Calculated properties

monoclinic ZrO2 in P21/c, (010) surface, 13.1 Å film by DFT (PBE) → ionisation energy 3.6 eV
Si4H, sheet, outermost H replaced by Cl by DFT (PBEsol) → ionisation energy 5.5 eV
Pb5S3Se2 in Immm, (010) surface, 6.1 Å film by TPSS → ionisation energy 4.4 eV
In6Te3Se2S in Cm, sheet, 2-layer slab by r2SCAN meta-GGA (remark: doubtful) → ionisation energy 5.3 eV
SnPbO2 in P4mm, sheet, 2-layer slab by HSE06@PBE (remark: doubtful) → ionisation energy 3.7 eV
LiAlS2 in R3m, (11-20) surface, 7.6 Å film by DFT (PBE) → ionisation energy 6.1 eV
CdO in F-43m, (110) surface, 10.7 Å film by r2SCAN+D3(BJ) → ionisation energy 5.9 eV
Hf2S2TeSe, sheet by r2SCAN meta-GGA → ionisation energy 5.2 eV
InGaS3 in R32, (10-10) surface, 5.5 Å film by DFT (PBEsol) → ionisation energy 6.4 eV
TiZrO4(001) slab in P21, d_slab = 15.4 Å by r2SCAN+rVV10 → ionisation energy 4.4 eV
orthorhombic GeS in Pnma, sheet, 4 layers by HSE06@PBE → ionisation energy 5.2 eV [measured: GeS (orthorhombic layered, Pnma): ionisation energy = 5.74 eV (XPS)]
InAl3N4 in Cm, (010) surface, 4.8 Å film by DFT (PBEsol) → ionisation energy 5.3 eV
YOI in P4/nmm, sheet, 2 layers by HSE06@PBE → ionisation energy 6.8 eV
TiHfO4(100) slab in C2/m, d_slab = 15.4 Å by DFT (PBE) → ionisation energy 6.0 eV
rhombohedral MoS2, sheet, 2-layer slab by PBE+D3(BJ) (remark: doubtful) → ionisation energy 5.3 eV [measured: MoS2 (2H monolayer, P63/mmc): ionisation energy = 6.02 eV (monolayer, UPS)]
AlKF4(100) slab in I-4m2, d_slab = 7.3 Å by DFT (PBE) → ionisation energy 9.1 eV
ZrSSe in P-3m1, sheet, 4-layer slab by revPBE → ionisation energy 5.9 eV
SnO in Pnma, sheet, 1 monolayer by optB88-vdW → ionisation energy 5.6 eV [measured: SnO (P4/nmm): ionisation energy = 4.65 eV (film, p-type, measured in air, photoelectron spectroscopy in air)]
LaOBiS2, sheet by DFT (PBE) → ionisation energy 5.3 eV
alpha-Bi2O3(010) slab, d_slab = 12.1 Å by DFT (PBEsol) → ionisation energy 5.1 eV
Sn2ZrSe3S3, sheet by DFT (PBE) (remark: doubtful) → ionisation energy 6.2 eV
wurtzite ZnSe(10-10) slab, d_slab = 10.3 Å by DFT (PBEsol) → ionisation energy 5.6 eV [measured: ZnSe (phase not stated): ionisation energy = 6.82 eV (photothreshold)]
cubic K2SiF6(110) slab in Fm-3m, d_slab = 11.4 Å by DFT-LDA → ionisation energy 8.4 eV
ThTe2I2 in C2/m, sheet, 2-layer slab by HSE06 hybrid DFT → ionisation energy 5.9 eV